DFT results

At the PET-OMat-S (machine-learned potential) level, Co₄Ir₂NbW in Amm2, No. 38 shows a volume per atom of 13.0 A^3/atom.
When unstrained Hf0.5Ti0.5O2 (Pbcn) is measured, the density is 7.21 g/cm³. According to DFT (PBE), ordered Hf₀.₅Ti₀.₅O₂ in P-42₁m, No. 113 (-0.5% uniaxial strain along [100]) has a c-axis length of 6.205 angstrom, a mass per unit volume of 6.887 g/cc, an average nearest-neighbour interatomic distance of 1.986 angstrom, a minimum first-shell coordination distance d_min of O of 1.950 angstrom, a first-shell O bond distance (max.) of 2.092 angstrom and a ⟨ε_⊥⟩ of 0.177 %.
At the HSE06@PBE level, Be₄O₇Te in F-43m, No. 216 (-1% biaxial strain in the (111) plane) shows a calculated E_gap of 3.40 eV.
According to DFT (PBE), a two-dimensional crystal of HfS₂Se₂Zr (-1% biaxial strain in its plane) (remark: without LO-TO splitting) has an ω_max(Γ) of 307 cm^-1.
At the DFT (LDA) level, BiSbTe₃ in R3m, No. 160 shows a single-crystal elastic constant C44 of 36.53 GPa.
At the DFT (r2SCAN) level, a two-dimensional crystal of HfOSe (+2% biaxial strain in its plane) (remark: doubtful) shows an ionization energy of 3.96 eV.
At the SevenNet-0 (machine-learned potential) level, corundum-type In₂O₃ (-1% biaxial strain in the (10-10) plane) shows an energy difference ΔE with respect to the unstrained lattice of 1.683 meV atom⁻¹ and an average in-plane stress (σ_xx + σ_yy)/2 (tensile > 0) of -2.033 GPa.
At the DFT (r2SCAN) level, Ag3Cu3Sn2 in P-6m2 (-1.2% uniaxial strain along [1-100]) shows a ⟨ε_⊥⟩ of 0.436 %.
According to PBE+D3(BJ), O1-NiO₂ (+0.5% biaxial strain in the (0001) plane) (remark: doubtful) has a static ε_r of 16.0.
According to hybrid DFT (HSE06), Ag₂BaSe₄Ti in I222, No. 23 (-3% biaxial strain in the (010) plane) has a calculated E_gap of 0.79 eV.
Measurements on Au2O3 (Fdd2) find a = 10.52, b = 12.827, c = 3.838 Å (diffraction, on the paper's own axes) and a density of 10.61 g/cm³. According to DFT (PBEsol), Au2O3 in Fdd2 has a cell parameter a of 10.47 angstrom, a b of 12.81 angstrom, a c-axis length of 3.910 angstrom, a mass per unit volume of 11.19 g/cc and an average nearest-neighbour interatomic distance of 1.979 angstrom.
According to DFT (PBE), Ga₃O₆Sc in R3, No. 146 has a CBM effective mass of 0.31 m_0.
At the DFT (PBEsol) level, Cd2NF in R-3m shows a cell parameter a of 3.440 angstrom, a c-axis length of 16.53 angstrom, a mass per unit volume of 7.582 g/cc, an average nearest-neighbour interatomic distance of 2.363 angstrom, a minimum first-shell coordination distance d_min of F of 2.543 angstrom and a first-shell F bond distance (max.) of 2.543 angstrom.
At the DFT (r2SCAN) level, Na₄O₈SSe in F222, No. 22 (-2.4% uniaxial strain along [100]) shows a volume per atom of 13.0 A^3/atom.
At the DFT (PBEsol) level, Fe₂Ni in P-3m1, No. 164 shows a net magnetic moment μ of 1.91 μB/atom.
At the SevenNet-l3i5+D3(BJ) (machine-learned potential) level, Ga₄N₃P in P-43m, No. 215 shows a volume per atom of 13.1 A^3/atom.